Computed values

A sheet of 1T-Sc2CCl2 (space group P-3m1) (2 layers) was studied in LDA (VWN), where its theoretical band gap equals 0.7 eV.
BN (space group P-6m2, no. 187) was studied in DFT-HSE06, where its theoretical band gap equals 5.7 eV. Measurements on BN (P-6m2) find an optical gap of 6.04 eV (deep-UV cryogenic micro-photoluminescence of the exciton).
theta-Al2O3 (space group C2/m) was studied in PBE+D3, where its theoretical band gap equals 4.9 eV. In the lab, it shows a band gap of 7.4 eV (θ).
Within DFT (LDA), a (001) film of NiO (~10 Å thick) (remark: doubtful) is found to have a theoretical band gap of 0.0 eV.
α-SeSn (space group Pnma, no. 62) was studied in rev-vdW-DF2, where its theoretical band gap equals 0.6 eV. In experiments on it, the band gap is 0.89 eV (orthorhombic (GeS-type, Pnma), single crystal, 300 K, optical absorption).
Within HSE06@PBE, the (100) facet of stishovite (O2Si) (space group P42/mnm, no. 136) (thickness t = 16.9 Å) is found to have a theoretical band gap of 6.5 eV. Experimentally, bulk O2Si (P42/mnm) has an optical gap of 8.75 eV (single crystal, 290 K, optical absorption threshold).
HgSnTi2(110) surface (space group Pmmm, no. 47) (thickness t = 7.3 Å) was studied in DFT-r2SCAN, where its theoretical band gap equals 0.0 eV.
Within PW91, Cd2Mg2O8SiSn (space group Imm2, no. 44) is found to have a theoretical band gap of 1.4 eV.
B2 ClCs(110) surface (thickness t = 14.1 Å) was studied in DFT-HSE06, where its theoretical band gap equals 5.4 eV. In the lab, bulk ClCs (ClCs type, Pm-3m) shows a band gap of 8.3 eV (mostly low-temperature values).
LiNbO3-type LiO3Ta(11-20) surface (thickness t = 7.8 Å) was studied in r2SCAN+D3(BJ)-ATM, where its theoretical band gap equals 3.6 eV. Experiment gives bulk LiO3Ta (R3c) a band gap of 4.53 eV (powder, diffuse reflectance).
Within DFT-PBEsol, As4Ga3In3Sb2(010) surface (space group Cm, no. 8) (thickness t = 19.2 Å) is found to have a theoretical band gap of 0.3 eV.
Within PBE0, O2Ti-II(100) surface (thickness t = 6.8 Å) is found to have a theoretical band gap of 4.9 eV. Experiment gives O2Ti (Pbcn) an optical gap of 3.18 eV (nanostructure, roughly, taken as an indirect gap, at an unstated temperature, by EELS and diffuse reflectance, on a nanocrystalline powder).
The (001) surface of AgP2 (space group P21/c) (10.7 Å film) was studied in HSE06+D3(BJ) (remark: doubtful: the step to a band edge, which was taken from another method's bands, may not hold here), where its theoretical band gap equals 0.4 eV.
Within HSE06@PBE, a sheet of MoSeTe (space group Cm) (2 layers) is found to have a theoretical band gap of 1.5 eV.
Within HSE06@PBE, rhombohedral S2W is found to have a theoretical band gap of 1.5 eV. In the lab, S2W (R3m) shows an optical gap of 2.07 eV (3R).
Within PBE+D3(BJ), a sheet of NbS5SeW2 (space group Cm, no. 8) (1-layer) is found to have a theoretical band gap of 0.0 eV.
Within DFT-PBEsol, InN3ScY(010) surface (space group Imm2, no. 44) (thickness t = 7.0 Å) is found to have a theoretical band gap of 1.1 eV.
Within WC, AlGa2NP2(100) surface (space group Imm2, no. 44) (thickness t = 7.3 Å) is found to have a theoretical band gap of 0.4 eV.
Within RPBE, a (100) film of Al4Sr (~9 Å thick) is found to have a theoretical band gap of 0.0 eV.
Within DFT (LDA), a sheet of 1T-HfS2 (space group P-3m1, no. 164) (number of layers: 4) is found to have a theoretical band gap of 0.9 eV. Experiment gives bulk HfS2 (P-3m1) a band gap of 1.96 eV.
Cs2SnBr2I4 (space group I4/mmm) was studied in vdW-DF2, where its theoretical band gap equals 0.2 eV. As measured, Cs2SnBr2I4 (alloy, Fm-3m) has a band gap of 1.4 eV (film, from diffuse reflectance spectra).
Within PBE0, Al2PSb (space group Cm) is found to have a theoretical band gap of 2.3 eV.
Within PBE0@PBE, the (010) surface of MgZnO2 (space group Cm) (4.9 Å film) is found to have a theoretical band gap of 4.6 eV. Experiment gives MgZnO2 (alloy, P63mc) a band gap of 4.5 eV (film).
Within HSE06@PBE, the (010) surface of Cd2ZnS2Se (space group Imm2) (4.1 Å film) is found to have a theoretical band gap of 2.7 eV.